crystal, symmetry, method, V/N [Å^3/atom], experimental value
Sb7O5F11, C2, r2SCAN meta-GGA, 16.0, -
CeRh₂Si, "Cmcm, No. 63", r2SCAN meta-GGA, 18.2, volume 18.22 Å³/atom (diffraction)
LuIr₃B₂, "P6/mmm, No. 191", r2SCAN meta-GGA, 13.2, -
La3CBi, Pnma, r²SCAN+rVV10, 28.2, -
Sc₂Ti₄Cu₃N₃, "C2/c, No. 15", r2SCAN meta-GGA, 12.9, -
CaLaPd₄Al₂, "P-6m2, No. 187", r2SCAN meta-GGA, 20.2, -
RbKGeBr₄, "I4mm, No. 107", r²SCAN+rVV10, 34.9, -
Ba2PtCu3Sb4, P-4m2, r2SCAN meta-GGA, 23.8, -